Simulation summary

In the lab, VO2 (P42/mnm) shows a volume of 9.77 Å³/atom (diffraction). SevenNet-0 (machine-learned potential) gives tetragonal rutile VO₂ (remark: doubtful: it relaxed to a cell whose proportions differ from the given one's by over 8%) an average volume per atom of 10.3 Å^3/atom.
EAM (force field) predicts that monoclinic TaW₆ (C2/m) has an average volume per atom of 16.1 Å^3/atom.
PET-OMat-S (machine-learned potential) gives L12 Pd₃Au an average volume per atom of 15.9 Å^3/atom.
EAM (force field) predicts that monoclinic TiMo (P2₁/m) has an average volume per atom of 16.6 Å^3/atom.
When MgGeO3 (C2/c) is measured, the volume is 10.88 Å³/atom (293 K, diffraction). DFT-PBE gives clinoenstatite-type MgGeO₃ an average volume per atom of 11.3 Å^3/atom.
Experiment gives ZrSiO4 (I41/amd) a volume of 10.88 Å³/atom (diffraction). DFT-PBEsol predicts that tetragonal ZrSiO₄ (I4₁/amd) has an average volume per atom of 10.9 Å^3/atom.
rev-vdW-DF2 predicts that Ge2SbAlSe5 (P3m1) has an average volume per atom of 23.4 Å^3/atom.
PET-OMat-S (machine-learned potential) predicts that Y3InN4 (Pm-3m) has an average volume per atom of 14.4 Å^3/atom.